First-principles data

LaLiSTe (P3m1, #156) | PBEsol | volume 28.5 Å³/atom
V₂LaBaO₅ (P4/mmm, #123) | PBEsol+U | volume 13.6 Å³/atom
AlGaNP (P3m1, #156), at 3 GPa | vdW-DF-cx | volume 15.1 Å³/atom
MoMgO₄ (P2₁/c, #14) | PBEsol | volume 26.8 Å³/atom; vs expt.: MoMgO4 (C2/m): volume = 13.23 Å³/atom (293 K, diffraction)
VW (Cmmm) | HSEsol | volume 14.2 Å³/atom
CdPb₃Se₄ (C2/m, #12), (010) biaxial strain, ε = -0.75% | PBEsol | volume 26.6 Å³/atom
BaY3Pd (Pm-3m) | TPSS | volume 35.0 Å³/atom
rock-salt BaO, (110) biaxial strain, ε = -0.5% | rigid-ion Morse (force field) | volume 20.7 Å³/atom
CaLaPS (R3m) | HISS | volume 25.9 Å³/atom
Cd₃ZnC₄N₈ (R-3m, #166) | r2SCAN | volume 12.6 Å³/atom
B₄N₃P (Cm, #8) | PET-MAD-S 1.6+D3(BJ) (machine-learned potential) | volume 7.2 Å³/atom
Na2Al2P2S (C2/m) | PBEsol | volume 21.2 Å³/atom